Simulation summary

Crystal & Space group & System & Method & Formation energy [eV atom⁻¹] & experiment \\
\hline
Rb2NaPdF5 & I4mm & - & r²SCAN & -2.4 & - \\
tetragonal F4 S2 Sm2 Sr1 & P-4m2 & - & r²SCAN & -3.6 & - \\
tetragonal F1 O1 Y1 & P4_222 & - & r²SCAN & -4.1 & F1 O1 Y1 (R-3m): formation enthalpy = -1235 kJ/mol (powder, 298 K, oxide melt drop solution calorimetry) \\
tetragonal Br1 Ca2 Fe1 O3 & P4/nmm & - & r2SCAN+U+rVV10 & -2.6 & - \\
cubic Tc2 W1 Zr1 & Fm-3m & - & r2SCAN+rVV10 & -0.3 & - \\
rhombohedral Br6 Sn1 Zr1 & R-3 & - & r2SCAN+rVV10 & -1.3 & - \\
monoclinic Ac2 Br3 La1 O3 & C2/m & - & r²SCAN & -3.3 & - \\
hexagonal Ac1 Al1 Si1 & P-6m2 & - & r²SCAN & -0.6 & - \\
rhombohedral P2 Th1 Y1 & R-3m & - & r²SCAN & -1.8 & - \\
tetragonal H1 Y1 & P4_2/mmc & - & r2SCAN+rVV10 & -0.6 & - \\
delafossite CuGaO2 & R-3m & - & r²SCAN & -1.5 & - \\
tetragonal B2 H1 K1 Rh2 & P4/mmm & - & r²SCAN & -0.3 & - \\
antiperovskite Lu3InN & Pm-3m & - & r2SCAN+rVV10 & -1.2 & - \\
hexagonal Al3 La1 Pd2 & P6/mmm & - & r²SCAN & -0.9 & - \\
monoclinic Ag1 Au1 S2 & P2_1/c & - & r²SCAN & -0.1 & - \\
HfV2 & I41/amd & - & r²SCAN & 0.0 & - \\
orthorhombic Ba1 Rh1 & Cmcm & - & PBE & -0.2 & - \\
tetragonal Ga16 H1 Ni2 Sc4 & I4mm & ISPIN = 1 & r²SCAN & -0.4 & - \\
CsCl-type FeRh & - & - & r²SCAN & -0.2 & - \\
rhombohedral Ge2 Pb7 Te10 & R-3m & - & r²SCAN & -0.3 & - \\
tetragonal Cu2 Hf1 Te4 Zn1 & P-42m & - & r2SCAN+rVV10 & -0.5 & - \\
rhombohedral Al2 O7 Sc2 Zn1 & R3m & - & r²SCAN & -3.2 & - \\
BaMn2O3 & Immm & - & r2SCAN+U & -2.3 & - \\
K2PdH4 & I4/mmm & - & r2SCAN+rVV10 & -0.3 & - \\
triclinic B2 Cd2 O5 & P-1 & - & r²SCAN & -2.1 & - \\
orthorhombic Br1 Nb1 O2 & Pbcm & - & r2SCAN+rVV10 & -2.4 & - \\
Pb2ScTaO6 & R3 & - & HSE06 & -2.4 & - \\
tetragonal Ba1 P2 Ru2 & I4/mmm & - & r²SCAN & -1.1 & - \\
rhombohedral Ca3 O8 P2 & R-3m & - & r²SCAN & -3.1 & Ca3 O8 P2 (trigonal, R3c): formation enthalpy = -3.289 eV/atom \\
tetragonal As1 Se1 Zr1 & P4/nmm & - & r2SCAN+rVV10 & -1.2 & - \\
α-Ta2C & P-3m1 & - & r2SCAN+rVV10 & -0.7 & formation enthalpy = -197.5 kJ/mol, or -0.6823 eV/atom (298 K) \\
KAcSbH & P4/nmm & - & r2SCAN+rVV10 & -0.8 & - \\